- ZB gallium monoarsenide, -1.5% (111) biaxial strain: MS2 energy relative to the unstrained structure 5.263 meV atom⁻¹, mean in-plane stress (negative in compression) -2.822 GPa
- YNiSb [F-43m], +2.4% (001) biaxial strain: LDA+SOC (remark: doubtful: the gap is so narrow that the bands may be crossed or inverted) theoretical Eg^dir 0.985 eV
- antifluorite Rb2S [Fm-3m], +2.4% biaxial strain in the (110) plane: rSCAN theoretical band gap Eg 2.3 eV
- RbLi3I4 [Pm-3m]: DFT (r2SCAN) (remark: doubtful: it includes the strain energy of another functional's geometry) enthalpy of mixing ΔH_mix from the Fm-3m end members RbI and LiI 150.3 meV atom⁻¹
- CdZnSe2 [R3m]: DFT (PBEsol) (remark: without LO-TO splitting) highest Γ-point phonon frequency 211 cm⁻¹
- TiSiO4 [I-4], on the lattice of GeSiO4: DFT (r2SCAN) (remark: doubtful) average electron effective mass 4.00 m₀
- vacancy-ordered double perovskite Cs2PbCl6 [Fm-3m]: DFT (PBEsol) mean atomic volume 31 A^3/atom [experiment: volume 31.39 Å³/atom (diffraction)]
- YMg [Pm-3m], in the unit cell of YIr: TPSS density of states within about 0.2 eV of the Fermi energy 0.823 states/eV per atom, mean carrier speed at the Fermi energy 3.547 10⁵ m/s
- chalcopyrite copper gallium ditelluride [I-42d]: DFT (LDA) average electron effective mass 0.04 m₀
- PtAu [R-3m]: DFT (r2SCAN) resistivity–mean free path product in the basal plane 7.333 10⁻¹⁶ Ω m², ρλ along the c-axis 10.84 10⁻¹⁶ Ω m²
- Zn2STe [P3m1]: DFT (LDA) theoretical band gap Eg 0.3 eV [experiment: ZnS0.5Te0.5 (alloy): band gap 2.36 eV]
- GaAlN2 [P4/mmm], uniaxial [001] strain of -2%: DFT (PBEsol) frequency of the lowest Γ-point optical mode (negative values denote imaginary frequencies) 216.3 cm⁻¹, lattice thermal conductivity at 300 K, averaged over x, y and z 25.12 W/m·K, phonon thermal conductivity κph in the plane normal to c at 300 K 25.65 W/m·K, κL,c(300 K) 24.07 W/m·K, average lattice thermal conductivity of the isotopically pure crystal at 300 K 25.28 W/m·K